First-principles data

DFT (r2SCAN) run on ScIn₂N₃ [P3m1] (remark: doubtful: it includes the strain energy of another functional's geometry) finished: enthalpy of formation = -0.7 eV/atom
GFN1-xTB (tight binding) run on ordered W₀.₅Mo₀.₅S₂ [P-6m2], -2% uniaxial strain parallel to [1-100] (remark: doubtful: it relaxed to a cell whose proportions differ from the given one's by over 8%) finished: calculated lowest direct bandgap = 1.214 eV; vs experiment: unstrained W0.5Mo0.5S2 (alloy, P63/mmc): smallest direct gap 1.85 eV (photoluminescence)
SevenNet-0+D3(BJ) (machine-learned potential) run on Pb2BiTaO6 [Amm2] finished: enthalpy of formation = -1.8 eV/atom
PET-OMat-S (machine-learned potential) run on NiAgCu₂ [P-3m1] finished: bulk modulus B0 = 136 GPa